Relaxed structures from a DFT study of interstitial B in ZrSiO4 (I41/amd)

They can include metastable forms and reference structures, such as a clean host or a free molecule. Learned potentials proposed many of the starting structures, and made any amorphous part.

A periodic cell (BO64Si16Zr16, charge -2, atomic moments summing to 0.6 μB), relaxed in r2SCAN with forces of up to 0.21 eV/Å left:
97
Lattice="6.6226 -6.6226 5.988 6.6226 6.6226 5.988 -6.6226 -6.6226 5.988" pbc="T T T"
O -1.208 -1.666 2.694
O 1.242 -1.66 2.694
Zr 3.494 1.635 3.714
Si 0.017 -1.676 3.759
O 3.326 -2.918 4.197
O 3.324 -0.485 4.172
O 0.021 -2.903 4.818
O -0.001 -0.474 4.839
Si 3.32 -1.688 5.254
Zr 0.033 -4.979 5.359
O -4.508 -5.116 5.632
O 2.146 -5.042 5.677
O 4.565 -5.01 5.694
O -2.09 -4.899 5.724
O 2.123 1.618 5.699
O 4.566 1.748 5.705
O 2.103 -1.659 6.328
O 4.514 -1.729 6.351
Zr 6.62 -1.573 6.709
Si -3.341 -4.962 6.758
Si 3.34 -4.996 6.761
Zr 0.021 -1.737 6.756
Si 3.339 1.651 6.752
Zr 6.634 4.977 6.761
O 0.229 -3.806 7.128
O -0.059 -6.21 7.245
O 6.651 -6.199 7.205
O 6.643 -3.753 7.177
O 6.673 0.467 7.297
O 6.669 2.92 7.299
O -3.704 -3.723 7.718
O -3.246 -6.2 7.818
O 3.31 -6.206 7.841
O 3.347 -3.77 7.821
O 3.384 0.418 7.814
O 3.339 2.856 7.844
Zr -3.281 -8.31 8.244
Zr 3.315 -8.306 8.244
Zr 3.331 -1.677 8.245
Si 6.666 -4.952 8.267
Si -0.14 -4.971 8.373
Si 6.658 1.685 8.354
O -1.21 -8.604 8.56
O 1.244 -8.47 8.576
O -1.54 -4.177 8.706
O 1.244 -1.69 8.694
O -1.192 -1.561 8.659
O 5.418 -1.644 8.678
O 7.872 -1.589 8.694
O 5.42 -4.971 9.316
O 1.211 -4.83 9.343
O 7.879 -5.018 9.35
O 5.419 1.663 9.386
O 7.886 1.659 9.395
Si 0.013 -8.528 9.657
Zr 3.279 -4.976 9.748
Si 0.005 -1.666 9.745
Si 6.644 -1.643 9.741
O -0.861 -5.995 9.782
Zr 3.33 1.633 9.757
Zr 9.975 1.614 9.753
O 3.284 -9.517 10.18
O 3.328 -7.081 10.157
O 3.334 -2.892 10.169
O 9.904 -2.887 10.162
O 3.337 -0.458 10.159
O 9.99 -0.456 10.172
B -0.258 -6.978 10.616
O 0.126 -9.668 10.791
O -0.033 -2.851 10.849
O 6.648 -2.879 10.798
O 0.027 -0.452 10.826
O 6.623 -0.442 10.842
Si 3.309 -8.291 11.242
Zr 6.686 -5.004 11.221
Si 3.319 -1.67 11.232
Si 9.952 -1.677 11.232
Zr 0.034 -11.644 11.265
Zr 0.089 -4.943 11.432
O 2.171 -4.972 11.697
O 4.587 -5.001 11.672
O 4.534 -8.357 12.31
O 2.087 -8.206 12.294
O 2.106 -1.676 12.313
O 4.536 -1.667 12.293
O 8.734 -1.65 12.296
O 11.161 -1.673 12.322
Zr 6.632 -1.696 12.714
Si 3.389 -5.003 12.758
O 6.66 -6.249 13.145
O 6.67 -3.823 13.112
O 3.356 -6.225 13.821
O 3.33 -3.781 13.823
Zr 3.321 -8.355 14.229
Si 6.659 -5.029 14.208
O 5.439 -5.007 15.287
O 7.888 -5.038 15.264

A periodic cell (BO64Si16Zr16, charge -3), relaxed in r2SCAN with forces of up to 0.24 eV/Å left:
97
Lattice="6.6226 -6.6226 5.988 6.6226 6.6226 5.988 -6.6226 -6.6226 5.988" pbc="T T T"
O -1.257 -1.597 2.618
O 1.184 -1.621 2.626
Si -0.042 -1.566 3.687
Zr 3.273 1.671 3.731
O 3.286 -2.853 4.129
O 3.29 -0.427 4.15
O -0.007 -2.78 4.75
O -0.039 -0.368 4.774
Zr -0.022 -4.876 5.03
Si 3.289 -1.641 5.21
O 2.111 -5.001 5.6
O 4.514 -4.932 5.612
O 2.088 1.673 5.646
O 4.525 1.654 5.601
O -4.721 -4.781 5.713
B -2.016 -5.374 5.786
O 2.065 -1.629 6.269
O 4.503 -1.621 6.281
O -1.016 -5.892 6.701
Si 3.301 -4.961 6.698
Zr -0.022 -1.688 6.698
Zr 6.589 -1.628 6.696
Si 3.325 1.689 6.718
Zr 6.571 5.024 6.69
Si -3.51 -4.948 6.769
O 6.633 2.933 7.045
O 6.583 -6.136 7.146
O 0.104 -3.763 7.097
O 6.624 0.465 7.069
O 6.521 -3.683 7.181
O 3.272 -3.718 7.746
O 3.38 2.964 7.685
O 0.826 -6.494 7.764
O 3.425 -6.153 7.786
O 3.336 0.458 7.765
O -3.619 -6.159 7.895
O -3.448 -3.72 7.869
Si -0.009 -5.111 8.075
Si 6.654 1.712 8.094
Zr 3.221 -8.283 8.206
Zr -3.346 -8.233 8.192
Si 6.559 -4.918 8.227
Zr 3.266 -1.617 8.199
O -1.245 -8.192 8.633
O 1.165 -1.655 8.599
O -1.259 -1.64 8.608
O 5.375 -1.564 8.642
O 7.817 -1.637 8.597
O 1.215 -8.667 8.717
O 5.437 1.761 9.145
O -1.241 -5.029 9.212
O 7.881 1.72 9.153
O 5.344 -4.927 9.296
O 7.77 -4.901 9.316
O 1.155 -4.716 9.321
Si -0.007 -8.299 9.69
Zr 3.231 -4.943 9.682
Si -0.04 -1.624 9.679
Si 6.616 -1.624 9.694
Zr 9.932 1.673 9.689
Zr 3.486 1.61 9.92
O 3.114 -0.519 10.035
O 3.357 -9.463 10.11
O 3.218 -7.032 10.132
O 3.317 -2.888 10.133
O 9.929 -2.848 10.14
O 9.907 -0.422 10.101
O 0.068 -7.048 10.726
O 6.579 -2.841 10.745
O -0.036 -0.4 10.747
O 6.747 -0.402 10.736
O -0.167 -9.462 10.818
O -0.09 -2.813 10.767
Zr -0.018 -4.923 11.086
Zr -0.042 -11.546 11.158
Si 3.287 -8.27 11.185
Zr 6.588 -4.893 11.222
Si 3.266 -1.646 11.185
Si 9.907 -1.625 11.198
O 4.494 -4.972 11.617
O 2.06 -4.939 11.63
O 11.136 -1.567 12.244
O 2.062 -8.3 12.255
O 4.498 -8.244 12.271
O 8.697 -1.662 12.265
O 2.044 -1.642 12.258
O 4.478 -1.647 12.261
Si 3.287 -4.944 12.689
Zr 6.601 -1.434 12.732
O 6.624 -6.168 13.125
O 6.57 -3.712 13.087
O 3.284 -6.171 13.751
O 3.3 -3.717 13.751
Zr 3.275 -8.276 14.184
Si 6.643 -4.919 14.18
O 5.373 -4.933 15.22
O 7.819 -4.942 15.29

A periodic cell (BO64Si16Zr16, charge +2, atomic moments summing to 0.7 μB), relaxed in r2SCAN with forces of up to 0.16 eV/Å left:
97
Lattice="6.6226 -6.6226 5.988 6.6226 6.6226 5.988 -6.6226 -6.6226 5.988" pbc="T T T"
B 1.387 0.058 2.083
O -1.161 -1.647 2.605
O 1.269 -1.306 2.641
Si -0.028 -1.566 3.745
Zr 3.32 1.737 3.848
O 3.315 -2.859 4.142
O 3.353 -0.411 4.115
O 0.092 -2.826 4.737
O -0.011 -0.364 4.81
Zr 0.011 -4.941 5.236
Si 3.329 -1.621 5.216
O -4.556 -4.861 5.603
O -2.115 -5.072 5.731
O 4.561 -5.016 5.679
O 2.111 -4.949 5.651
O 2.11 1.653 5.705
O 4.55 1.682 5.674
O 2.108 -1.609 6.286
O 4.546 -1.648 6.289
Zr 6.544 4.839 6.602
Si 3.324 -4.968 6.734
Si -3.389 -4.934 6.702
Zr 6.626 -1.66 6.745
Zr 0.019 -1.625 6.722
Si 3.336 1.66 6.762
O 0.028 -6.166 7.146
O 6.625 -3.789 7.13
O -0.014 -3.728 7.134
O 6.884 -6.242 7.167
O 6.617 0.431 7.159
O 6.651 2.868 7.165
O -3.836 -6.254 7.718
O 3.304 -6.186 7.808
O -3.288 -3.815 7.847
O 3.327 -3.745 7.8
O 3.35 0.442 7.827
O 3.342 2.886 7.816
Zr -3.177 -8.419 8.221
Zr 3.311 -8.274 8.243
Si -0.01 -4.946 8.216
Zr 3.319 -1.657 8.225
Si 6.626 1.639 8.24
Si 6.714 -4.869 8.329
O -1.185 -8.243 8.648
O 1.221 -1.666 8.635
O -1.223 -1.632 8.626
O 5.407 -1.642 8.645
O 1.242 -8.278 8.652
O 7.843 -1.668 8.666
O -1.258 -5.024 9.261
O 5.432 -5.012 9.287
O 1.204 -4.943 9.298
O 5.416 1.673 9.325
O 7.857 1.663 9.294
O 7.849 -4.508 9.467
Si 0.038 -8.271 9.728
Zr 3.317 -4.964 9.713
Si -0.007 -1.653 9.69
Si 6.613 -1.622 9.731
Zr 3.318 1.65 9.721
Zr 9.929 1.628 9.735
O 3.358 -9.501 10.144
O 3.326 -7.063 10.149
O 3.337 -2.88 10.147
O 9.914 -0.423 10.138
O 9.997 -2.843 10.164
O 3.263 -0.438 10.171
O -0.058 -2.9 10.749
O -0.009 -9.495 10.784
O 0.028 -7.063 10.803
O 0 -0.453 10.789
O 6.644 -0.388 10.788
O 6.52 -2.796 10.854
Zr -0.005 -11.56 11.159
Si 3.326 -8.287 11.221
Zr 0.02 -5.013 11.205
Si 3.287 -1.67 11.225
Si 9.918 -1.622 11.22
Zr 6.611 -4.884 11.272
O 2.084 -4.98 11.641
O 4.524 -4.959 11.638
O 2.104 -8.312 12.297
O 4.549 -8.298 12.285
O 2.062 -1.764 12.298
O 8.711 -1.658 12.292
O 4.5 -1.6 12.327
O 11.14 -1.611 12.287
Si 3.306 -5.004 12.703
Zr 6.645 -1.612 12.701
O 6.62 -6.164 13.143
O 6.601 -3.713 13.158
O 3.313 -6.209 13.783
O 3.313 -3.784 13.793
Zr 3.314 -8.283 14.203
Si 6.618 -4.949 14.209
O 7.841 -4.955 15.27
O 5.399 -4.949 15.286

A periodic cell (BO168Si42Zr42, charge +3), relaxed in r2SCAN:
253
Lattice="-13.2452 0 5.988 -6.6226 -13.2452 0 3.3113 3.3113 14.9701" pbc="T T T"
O -4.528 -8.309 0.324
Si -3.298 -4.963 0.743
O -6.664 -10.355 1.141
O -6.328 -12.841 1.329
O -9.918 -12.813 1.835
O -3.303 -6.186 1.815
O -3.29 -3.742 1.817
Si -6.742 -11.474 2.245
Si -6.615 -4.953 2.251
Zr -3.335 -1.66 2.252
O -1.14 -1.648 2.61
O -7.834 -8.289 2.667
O -5.397 -8.298 2.655
O -5.399 -1.651 2.681
O -12.049 -11.597 3.326
O -7.861 -11.551 3.348
O -7.832 -4.968 3.325
O -5.392 -4.962 3.319
Si -6.613 -8.291 3.737
Zr -9.924 -4.98 3.739
Zr -3.304 -4.961 3.74
Si -6.625 -1.659 3.746
Zr -10 -11.583 3.751
O -9.939 -9.509 4.166
O -9.93 -7.07 4.167
O -3.313 -7.052 4.154
O -9.931 -2.885 4.177
O -3.272 -2.863 4.151
O -3.27 -0.434 4.166
O -6.566 -9.558 4.763
O -13.261 -9.52 4.821
O -13.249 -7.087 4.816
O -6.617 -7.086 4.82
O -6.618 -2.878 4.82
O -6.621 -0.444 4.826
O -0.09 -0.388 4.855
Si -9.932 -8.29 5.239
Zr -13.238 -5.022 5.211
Zr -6.613 -4.975 5.236
Si -3.276 -1.656 5.239
Zr -13.264 -11.604 5.259
Si -9.962 -1.677 5.256
Zr -6.69 -11.58 5.353
O -17.833 -11.494 5.622
O -15.377 -11.696 5.741
O -11.177 -11.605 5.668
O -8.744 -11.582 5.683
O -11.156 -4.992 5.665
O -8.709 -4.984 5.666
O -4.521 -4.956 5.655
O -2.08 -4.951 5.65
O -15.344 -8.308 6.324
O -11.152 -8.294 6.313
O -8.704 -8.309 6.302
O -4.539 -8.267 6.311
O -11.178 -1.754 6.35
O -4.501 -1.658 6.301
O -2.056 -1.674 6.309
O -8.728 -1.645 6.336
Zr -13.314 -1.775 6.633
Si -16.648 -11.556 6.705
Zr -13.24 -8.296 6.741
Zr -6.624 -8.258 6.748
Si -9.932 -5.02 6.726
Si -3.3 -4.958 6.727
Zr -6.564 -1.669 6.717
Si -9.968 -11.6 6.753
O -13.251 -6.195 7.149
O -13.26 -10.389 7.167
O -6.637 -10.371 7.176
O -6.621 -6.183 7.157
O -13.189 -3.745 7.186
O -6.626 -3.745 7.159
O -6.609 0.415 7.171
O -0.001 0.448 7.19
O -10.406 0.35 7.714
O -9.957 -10.383 7.82
O -9.926 -6.218 7.813
O -3.304 -6.18 7.796
O -9.935 -3.795 7.813
O -3.3 -3.742 7.803
O -3.317 0.423 7.813
O -16.572 -10.448 7.869
Si -13.23 -11.608 8.236
Zr -16.55 -8.253 8.221
Zr -9.938 -8.303 8.237
Zr -3.315 -8.264 8.224
Si -13.229 -4.995 8.236
Si -6.619 -4.965 8.233
Zr -9.778 -1.811 8.234
Zr -3.281 -1.663 8.242
B -11.775 0.181 8.234
Si -6.626 -11.581 8.269
O -14.473 -8.297 8.662
O -12.033 -8.291 8.656
O -7.847 -8.279 8.655
O -5.412 -8.273 8.653
O -7.793 -1.654 8.653
O -5.372 -1.66 8.65
O -1.194 -1.657 8.659
O -11.94 -1.19 8.751
O -18.621 -11.889 9.151
O -14.48 -11.644 9.284
O -12.033 -11.59 9.323
O -14.45 -4.967 9.301
O -12.006 -4.995 9.3
O -7.844 -4.96 9.302
O -5.4 -4.966 9.302
O -1.227 1.661 9.323
O 1.221 1.666 9.322
Si -13.249 -8.29 9.733
Si -6.629 -8.276 9.73
Zr -3.303 -4.955 9.715
Si -6.568 -1.653 9.741
Si 0.023 -1.656 9.737
Zr -3.31 1.647 9.742
Zr -16.446 -11.519 9.836
Zr -9.92 -5.022 9.755
Si -13.276 -1.577 9.764
O -3.322 -7.048 10.134
O -9.94 -2.86 10.132
O -9.836 -0.411 10.117
O -16.569 -9.482 10.17
O -9.938 -9.51 10.161
O -9.936 -7.078 10.161
O -3.294 -2.87 10.154
O -3.298 -0.435 10.158
O -13.136 -2.847 10.728
O -13.261 -9.514 10.802
O -6.628 -9.493 10.807
O -13.244 -7.066 10.801
O -6.632 -7.057 10.804
O -6.607 -2.875 10.801
O -6.599 -0.43 10.803
O 0.02 -0.435 10.805
Si -9.942 -8.296 11.236
Si -3.328 -8.271 11.188
Si -16.561 -8.247 11.236
Zr -13.233 -4.981 11.214
Zr -6.611 -4.967 11.227
Si -3.297 -1.654 11.231
Si -9.906 -1.626 11.211
Zr -0.007 1.655 11.237
Zr -6.579 1.652 11.259
O -17.778 -11.589 11.623
O -11.142 -4.973 11.645
O -8.709 -4.973 11.65
O -2.08 -4.959 11.643
O -4.524 -4.947 11.64
O -15.335 -11.555 11.676
O -4.521 1.657 11.664
O -2.089 1.66 11.662
O 2.086 1.681 11.654
O -15.339 -8.268 12.299
O -11.159 -8.288 12.307
O -8.721 -8.284 12.307
O -4.537 -8.265 12.283
O -8.699 -1.655 12.291
O -4.519 -1.651 12.302
O -2.08 -1.651 12.304
O -11.145 -1.601 12.261
Si -16.577 -11.582 12.739
Zr -13.246 -8.278 12.729
Zr -6.651 -8.28 12.714
Si -9.927 -4.968 12.727
Si -3.304 -4.933 12.705
Zr -6.605 -1.664 12.731
Zr 0.006 -1.663 12.724
Si -3.301 1.664 12.738
Zr -13.22 -1.663 12.75
O -13.24 -6.182 13.136
O -6.62 -3.755 13.145
O -13.23 -3.745 13.12
O -13.237 -10.374 13.155
O -6.632 -10.365 13.15
O -6.601 -6.2 13.158
O -6.62 0.436 13.152
O -0.006 0.435 13.152
O -16.585 -10.361 13.796
O -9.93 -10.363 13.81
O -9.928 -6.186 13.801
O -3.32 -6.162 13.773
O -9.934 -3.739 13.785
O -3.299 -3.731 13.797
O -9.944 0.439 13.794
O -3.307 0.444 13.807
Zr -3.33 -8.212 14.105
Zr -9.94 -8.274 14.232
Si -13.237 -4.962 14.209
Si -6.619 -4.971 14.222
Zr -9.913 -1.659 14.217
Zr -3.301 -1.634 14.22
Si -6.624 1.653 14.23
Si -0.03 1.658 14.213
O -14.469 -8.286 14.643
O -12.029 -8.282 14.648
O -7.823 -8.281 14.643
O -12.009 -1.658 14.638
O -7.831 -1.655 14.644
O -5.393 -1.656 14.648
O -1.207 -1.653 14.646
O -5.35 -8.335 14.697
O -14.457 -4.957 15.281
O -12.02 -4.96 15.284
O -7.837 -4.971 15.296
O -5.397 -4.964 15.294
O -7.847 1.654 15.298
O -5.408 1.652 15.306
O -1.223 1.662 15.31
O 1.206 1.665 15.279
Si -13.25 -8.285 15.716
Si -6.617 -8.287 15.722
Zr -9.931 -4.967 15.716
Zr -3.318 -4.904 15.705
Si -6.613 -1.657 15.72
Zr -9.933 1.655 15.72
Zr -3.324 1.662 15.724
O -16.569 -9.497 16.126
O -9.922 -2.877 16.135
O -3.301 -2.862 16.147
O -9.928 -0.435 16.145
O -3.307 -0.425 16.15
O -9.947 -9.498 16.154
O -9.948 -7.061 16.151
O -13.251 -9.501 16.8
O -13.249 -7.066 16.79
O -6.617 -7.068 16.795
O -13.228 -2.876 16.794
O -6.612 -2.877 16.794
O -6.621 -0.44 16.798
Si -9.958 -8.278 17.223
Zr -13.237 -4.967 17.204
Zr -6.627 -4.965 17.214
Si -9.926 -1.661 17.21
Zr -6.624 1.645 17.223
O -11.152 -4.979 17.634
O -8.712 -4.984 17.644
O -8.716 1.665 17.647
O -4.537 1.663 17.654
O -15.356 -8.275 18.255
O -11.169 -8.288 18.315
O -11.144 -1.674 18.288
O -8.71 -1.667 18.291
Zr -13.254 -8.286 18.684
Si -9.936 -4.994 18.709
Si -9.941 1.671 18.702
O -13.226 -6.207 19.138
O -13.237 -3.756 19.141
O -6.678 2.874 19.176
O -9.967 0.427 19.764
O -9.935 2.873 19.816
Si -13.241 -4.981 20.203
O -12.004 -1.645 20.638

A periodic cell (BO168Si42Zr42, charge +1), relaxed in r2SCAN with forces of up to 0.10 eV/Å left:
253
Lattice="-13.2452 0 5.988 -6.6226 -13.2452 0 3.3113 3.3113 14.9701" pbc="T T T"
O -4.53 -8.317 0.338
Si -3.307 -4.973 0.736
O -6.584 -10.483 1.184
O -9.903 -12.82 1.826
O -3.311 -6.19 1.814
O -3.302 -3.749 1.805
Si -6.622 -4.986 2.237
Zr -3.328 -1.658 2.232
Si -6.397 -11.431 2.505
O -1.203 -1.625 2.589
O -7.84 -8.29 2.665
O -5.404 -8.296 2.713
O -5.406 -1.666 2.669
O -12.015 -11.601 3.32
O -7.842 -4.975 3.309
O -5.399 -4.949 3.308
O -7.774 -11.53 3.381
Zr -9.902 -11.585 3.744
O -5.353 -10.954 3.66
Zr -9.929 -4.984 3.725
Zr -3.316 -4.951 3.732
Si -6.631 -1.655 3.733
Si -6.646 -8.248 3.769
O -9.885 -2.895 4.136
O -3.298 -2.863 4.145
O -9.934 -9.503 4.177
O -9.934 -7.07 4.166
O -3.32 -7.025 4.172
O -3.289 -0.433 4.157
O -13.272 -9.534 4.817
O -13.258 -7.108 4.808
O -6.618 -7.001 4.806
O -6.638 -2.867 4.813
O -6.619 -0.443 4.813
O -0.033 -0.344 4.82
O -6.785 -9.385 4.927
Si -9.948 -8.282 5.248
Zr -13.243 -5.057 5.211
Zr -6.624 -4.948 5.234
Si -9.95 -1.699 5.229
Si -3.296 -1.652 5.228
Zr -13.252 -11.612 5.251
Zr -6.644 -11.486 5.345
O -17.776 -11.416 5.569
O -15.364 -11.706 5.749
O -11.173 -11.602 5.663
O -8.741 -11.576 5.685
O -11.159 -4.994 5.655
O -8.718 -4.967 5.667
O -4.53 -4.942 5.658
O -2.088 -4.942 5.651
O -15.35 -8.295 6.322
O -11.18 -8.295 6.307
O -4.54 -8.276 6.305
O -8.754 -8.238 6.349
O -11.149 -1.88 6.302
O -4.517 -1.658 6.299
O -2.074 -1.664 6.294
O -8.731 -1.607 6.323
Zr -13.343 -1.814 6.518
Si -9.966 -11.595 6.746
Si -16.649 -11.541 6.712
Zr -13.258 -8.312 6.745
Si -9.942 -4.995 6.728
Si -3.308 -4.955 6.729
Zr -6.594 -1.653 6.719
O -12.787 0.117 6.721
Zr -6.651 -8.226 6.76
O -13.269 -10.39 7.171
O -6.651 -10.342 7.205
O -13.255 -6.22 7.152
O -6.626 -6.153 7.16
O -13.202 -3.784 7.159
O -6.634 -3.723 7.165
O -6.61 0.417 7.171
O -0.034 0.449 7.183
O -10.493 0.423 7.718
O -9.968 -10.378 7.821
O -9.952 -6.195 7.819
O -3.318 -6.176 7.801
O -9.929 -3.775 7.818
O -3.311 -3.74 7.804
O -3.334 0.428 7.815
O -16.549 -10.406 7.855
B -12.076 0.206 7.926
Si -13.275 -11.608 8.242
Zr -16.557 -8.266 8.247
Zr -9.95 -8.291 8.24
Zr -3.317 -8.275 8.236
Si -13.24 -5.005 8.226
Si -6.625 -4.942 8.239
Zr -9.875 -1.741 8.201
Zr -3.301 -1.661 8.236
Si -6.647 -11.582 8.253
O -5.405 -1.66 8.647
O -1.217 -1.666 8.641
O -7.845 -1.639 8.65
O -12.047 -1.209 8.595
O -14.468 -8.268 8.662
O -12.036 -8.288 8.666
O -7.857 -8.263 8.668
O -5.41 -8.259 8.66
O -14.523 -11.644 9.28
O -12.062 -11.586 9.32
O -14.461 -4.967 9.294
O -12.021 -4.992 9.296
O -7.849 -4.954 9.306
O -5.405 -4.958 9.308
O -1.244 1.655 9.319
O 1.209 1.652 9.286
Si -13.253 -8.275 9.742
Si -6.63 -8.276 9.732
Zr -9.931 -4.996 9.74
Zr -3.309 -4.973 9.726
Si -6.615 -1.652 9.727
Si 0 -1.67 9.716
Si -13.293 -1.521 9.703
Zr -3.335 1.645 9.736
Zr -16.567 -11.499 9.855
O -3.309 -7.072 10.138
O -9.995 -2.843 10.108
O -9.923 -0.403 10.103
O -9.942 -9.51 10.162
O -16.442 -9.446 10.194
O -9.94 -7.071 10.164
O -3.31 -2.885 10.15
O -3.32 -0.448 10.156
O -13.165 -2.803 10.69
O -13.271 -9.495 10.813
O -6.626 -9.503 10.794
O -6.638 -7.06 10.807
O -13.251 -7.048 10.807
O -6.63 -2.878 10.789
O -0.014 -0.455 10.789
O -6.621 -0.434 10.796
Si -9.938 -8.293 11.236
Si -3.328 -8.295 11.206
Zr -6.616 -4.975 11.231
Zr -13.245 -4.945 11.2
Si -3.316 -1.67 11.227
Si -9.942 -1.618 11.194
Zr -0.027 1.639 11.203
Zr -6.619 1.656 11.234
Si -16.541 -8.225 11.253
O -11.154 -4.968 11.637
O -8.72 -4.97 11.641
O -2.115 1.64 11.65
O -17.764 -11.643 11.743
O -15.333 -11.572 11.672
O -4.527 -4.984 11.652
O -2.09 -4.999 11.653
O -4.546 1.646 11.653
O -11.159 -8.286 12.304
O -8.718 -8.292 12.308
O -4.547 -8.261 12.277
O -15.335 -8.223 12.334
O -8.719 -1.659 12.262
O -4.538 -1.678 12.296
O -2.097 -1.678 12.299
O -11.154 -1.608 12.275
Zr -13.245 -8.267 12.74
Zr -6.627 -8.291 12.72
Si -9.938 -4.979 12.716
Si -3.31 -4.997 12.73
Zr -6.626 -1.666 12.715
Zr -0.005 -1.674 12.709
Zr -13.234 -1.625 12.706
Si -3.326 1.639 12.728
Si -9.907 1.643 12.773
O -13.24 -10.371 13.147
O -6.652 -10.388 13.12
O -13.244 -6.168 13.129
O -6.621 -3.764 13.143
O -13.243 -3.73 13.103
O -6.627 0.431 13.142
O -0.038 0.415 13.127
O -6.621 -6.203 13.152
O -16.539 -10.37 13.813
O -9.947 -10.384 13.797
O -9.934 -6.199 13.789
O -3.324 -6.216 13.809
O -9.939 -3.757 13.778
O -3.305 -3.781 13.807
O -9.878 0.418 13.825
O -3.326 0.417 13.794
Zr -9.93 -8.294 14.229
Zr -3.304 -8.33 14.166
Si -6.62 -4.982 14.221
Si -13.246 -4.946 14.197
Zr -9.929 -1.68 14.211
Zr -3.312 -1.683 14.219
Si -0.065 1.639 14.186
Si -6.624 1.651 14.215
O -12.024 -8.283 14.648
O -12.026 -1.665 14.627
O -7.839 -1.684 14.625
O -5.404 -1.676 14.636
O -1.217 -1.666 14.639
O -14.465 -8.287 14.655
O -7.822 -8.289 14.653
O -5.371 -8.335 14.654
O 1.163 1.623 15.247
O -14.465 -4.954 15.274
O -12.028 -4.958 15.272
O -7.841 -4.981 15.292
O -5.4 -4.99 15.295
O -5.408 1.643 15.292
O -7.838 1.655 15.288
O -1.254 1.654 15.287
Si -13.242 -8.291 15.721
Si -6.595 -8.293 15.72
Zr -9.936 -4.99 15.707
Zr -3.314 -5.016 15.731
Si -6.625 -1.677 15.705
Zr -9.94 1.624 15.696
Zr -3.333 1.638 15.715
O -16.581 -9.521 16.139
O -9.937 -9.512 16.148
O -9.94 -7.079 16.147
O -9.928 -2.913 16.122
O -3.3 -2.905 16.144
O -9.929 -0.482 16.126
O -3.318 -0.456 16.133
O -13.24 -9.512 16.795
O -13.244 -7.069 16.791
O -6.595 -7.073 16.794
O -13.25 -2.889 16.779
O -6.619 -2.893 16.783
O -6.632 -0.456 16.774
Si -9.929 -8.296 17.227
Zr -13.244 -4.975 17.203
Zr -6.628 -4.982 17.216
Si -9.934 -1.699 17.198
Zr -6.631 1.635 17.201
O -11.189 1.528 17.543
O -11.155 -4.99 17.623
O -8.717 -5.003 17.642
O -8.729 1.583 17.592
O -4.54 1.66 17.636
O -15.349 -8.309 18.259
O -11.151 -8.3 18.31
O -11.157 -1.718 18.268
O -8.717 -1.707 18.277
Si -9.984 1.569 18.604
Zr -13.249 -8.288 18.696
Si -9.944 -5.015 18.702
O -13.204 -6.193 19.122
O -13.26 -3.761 19.139
O -6.702 2.857 19.155
O -10.096 2.805 19.602
O -9.976 0.349 19.691
Si -13.25 -4.984 20.208
O -12.015 -1.663 20.626
